silicon (Si) (I4/mmm, no. 139), I4/mmm starting geometry / DFT (PBE) / volume per atom 14.6 Å³ per atom [observed: Si (Fd-3m): volume = 20.02 Å³/atom (diffraction)]